Li2OsSi3 in P63/mmc by r²SCAN => E_f -0.29 eV/atom
tetragonal lithium nickel oxide (LiNi4O5) in I4/m, tetragonal by r²SCAN+U => mean atomic volume 8.8 A^3/atom
hexagonal cesium gadolinium sulfide (CsGdS2) in P63/mmc, hexagonal by GGA-PBE => density 4.89 g/cm³, energy relative to competing phases -155 meV atom⁻¹, cohesive energy (E_coh) 4.48 eV/atom
YIrSi in P63/mmc by GGA-PBE => magnetization M 0.00 Bohr magnetons per atom
tetragonal CrSCl in I41md, tetragonal by GGA-PBE => mean atomic volume 20.4 A^3/atom
tetragonal VSbO4 in I41md, tetragonal by r²SCAN => E_f -2.08 eV/atom
triclinic PtS2Cl6 in P-1, triclinic by r²SCAN+D4 => mean atomic volume 25.3 A^3/atom
monoclinic iron cobalt boride (Fe5CoB2) in C2/m, monoclinic by r²SCAN => mean atomic volume 10.0 A^3/atom
tetragonal manganese aluminum carbide (Mn4Al4C) in I4/mmm, tetragonal by GGA-PBE => density 5.14 g/cm³, energy relative to competing phases 58 meV atom⁻¹, cohesive energy (E_coh) 4.29 eV/atom, total density of states (TDOS) at E_F 0.57 per eV per atom
hexagonal Pr-Mn-Co compound PrMnCo4 in P-6m2, hexagonal, double counting: fixed, kelvin: 1200 by PBEsol+DMFT at 1200 K with a fixed double counting (remark: 4f levels left out) => relative DMFT spectral weight of the magnetic ions at the poorer gap edge (taken as 0 for no gap or a gap set by a wide band) 0.0 %
orthorhombic cesium samarium cadmium selenide (CsSmCdSe3) in Cmcm, orthorhombic by r²SCAN => mean atomic volume 33.0 A^3/atom [expt.: volume = 31.66 Å³/atom (153 K, diffraction)]
trigonal CoSb2O6 in P-31m, trigonal by r²SCAN+U => E_f -1.55 eV/atom
monoclinic NaTeO2Cl in P21/m, monoclinic by HSE => magnetization M 0.00 Bohr magnetons per atom
cadmium telluride (CdTe) by a Pourbaix diagram (r²SCAN, with tabulated energies of ions and oxides) => highest atomic fraction in aqueous or gaseous species (excluding O and H atoms) at pH 7 over the potential range −0.7 to 0.7 V 50 %, volume of O-bearing solid corrosion products normalised to the parent volume where the parent is least stable in the −0.7 to 0.7 V window at pH 7 1.1, worst-case Pourbaix instability (pH = 7, E = −0.7 to 0.7 V) 0.79 eV/atom
triclinic sodium zinc nickel fluoride (NaZnNiF6) in P1, triclinic by r²SCAN+U => magnetization M 0.11 Bohr magnetons per atom
tetragonal Mn-Rh-Zn compound Mn2RhZn in I4/mmm, tetragonal by r²SCAN => magnetization M 0.00 Bohr magnetons per atom